Simulation summary

formula  space group  case  theory  remark  result  experimental value
ErCuAl  P-62m  -  HSE06  -  theoretical band-gap energy 0.00 eV  -
Ni₃AuSb₈  R-3  (0001) facet, 3.6 Å film  PBEsol  doubtful  N(E) within ~0.2 eV of E_F 0.486 states/eV per atom  -
HfWPd2Si2  Pmn21  -  PBEsol  -  mean bond length at the Hf site for 15-fold coordination 2.964 Å  -
Mg2In7  P-31m  (0001) surface, 7.3 Å film  BEEF-vdW  doubtful: the k-mesh, or the interpolation on it, may be too coarse  work function Φ 4.32 eV  -
CuGe₂P₃  Cc  (010) facet, 11.3 Å film  r2SCAN  -  specific surface energy 0.89 J/m2  -
NbS₂Br₂  -  tellurium substituting for bromine in a sheet, 1 in 12  HSE06  -  theoretical largest spacing between adjacent energy levels near the Fermi level 1.318 eV; theoretical electronic gap between occupied and empty levels 1.318 eV; net magnetic moment of the simulation cell (spin only) 1 μB; maximum spin magnetic moment on a single atom 0.552 μB  -
Ca₂Sb₂O₇  Fd-3m  phosphorus substituting for antimony, 1 in 8  PET-OMat-S (machine-learned potential)  -  ΔE_sub -0.13 eV  -
Pb₃TeO₄I₂  Amm2  (010) facet, 8.6 Å film  HISS+SOC  doubtful: it includes the strain energy of another functional's geometry  specific surface energy 0.41 J/m2  -
WSTe  Imm2  isolated sheet, 1 layer  TASK  -  ionization potential (IP) 4.90 eV  -
Ti₂AlN MAX phase  -  -  PBEsol  -  N(E) within ~0.4 eV of E_F 0.439 states/eV per atom  -
HfAlC2  P4/mmm  -  r2SCAN  -  unit-cell edge length a 3.200 Å; unit-cell parameter c 4.457 Å  -
In2TiO5  Cmcm  neutral Ti interstitial, 32-atom cell, from the pure elements  PBEsol  -  defect formation enthalpy ΔH_f -0.68 eV  -
MgTi₂Mo  -  (110)-oriented film, about 9 Å thick (on the ordered crystal's own axes), with Cd for the outermost Mg  r2SCAN  -  theoretical band-gap energy 0.00 eV  -
1T-HfTe2  P-3m1  sheet, 3 layers  r2SCAN+D3(BJ)  -  work function Φ 4.82 eV  -
zircon GdVO₄  -  lutetium substituting for gadolinium, 1 in 6  r2SCAN  -  ΔE_sub 0.11 eV  -
PdCu₆Zn  P-6m2  silver substituting for zinc, 1 in 6  HSE06  -  N(E) within ~0.4 eV of E_F 0.238 states/eV per atom  -
TaVAl₆  P4/mmm  -  LDA  -  N(E) within ~0.4 eV of E_F 0.252 states/eV per atom  -
Fe₂Ni₅  C2/c  (110) facet, 8.0 Å film  EAM (force field)  -  specific surface energy 1.97 J/m2  -
Sn₃CuAg₂  R-3c  -  HSE06  -  N(E) within ~0.4 eV of E_F 0.326 states/eV per atom; energy of mixing ΔE_mix (reference states: SnCu and SnAg, both in space group P63/mmc) 24.06 meV atom⁻¹  -
Ti₃Ir  Fm-3m  neutral titanium vacancy defect (next to 8 Ti), 32-atom cell  r2SCAN  -  N(E) within ~0.4 eV of E_F 1.389 states/eV per atom  -
BaCa₃Ge₂  Pmc2₁  (110) facet, 8.6 Å film  HSE06  -  specific surface energy 0.67 J/m2  -
Ag3Zn3In  P63/m  -  MACE-MPA-0 (machine-learned potential)  without LO-TO splitting  highest phonon wavenumber at q = 0 (without LO–TO splitting) 153 cm-1  -
Ba₃Hf₂VO₉  P-3m1  neutral interstitial copper atom, 30-atom cell  HSE06  doubtful  N(E) within ~0.4 eV of E_F 0.002 states/eV per atom  -
hexagonal LiO  P63/mmc  Ge substituting for O, 1 in 16  PBEsol  -  ΔE_sub -1.68 eV  -
TiRuIrAl  -  (110)-oriented film, about 11 Å thick  LDA  -  work function Φ 4.64 eV  -
TaAl  I4₁/amd  (001) facet, 10.7 Å film  PBEsol  -  work function Φ 4.22 eV  -
LaYRu4  F-43m  neutral Y vacancy, 24-atom cell  optPBE-vdW  -  N(E) within ~0.4 eV of E_F 1.301 states/eV per atom  -
double perovskite Ca₂MnWO₆  -  -  r2SCAN  not the ground state  maximum spin magnetic moment on a single atom 4.285 μB  ordered moment 4.91 μB (for Mn, 1.9 K, neutron powder diffraction)
Fe₂Si  P4/mmm  -  PBEsol  -  ΔE_f -0.41 eV per atom  Fe2Si (phase not stated): formation enthalpy -77.9 kJ/mol
Ir2Ni3Cu3Al8  P4mm  neutral Ir vacancy (8-fold site), 32-atom cell, from the pure elements  SCAN+rVV10  doubtful: it includes the strain energy of another functional's geometry  defect formation enthalpy ΔH_f 2.74 eV  -
Y₆CoI₁₀  P-1  neutral interstitial lithium atom, 34-atom cell, from the pure elements  r2SCAN  -  defect formation enthalpy ΔH_f -0.73 eV  -
LaPdGa₂Si  Imm2  -  PET-MAD-S 1.6 (machine-learned potential)  -  volume per atom 18.8 Å³ per atom  -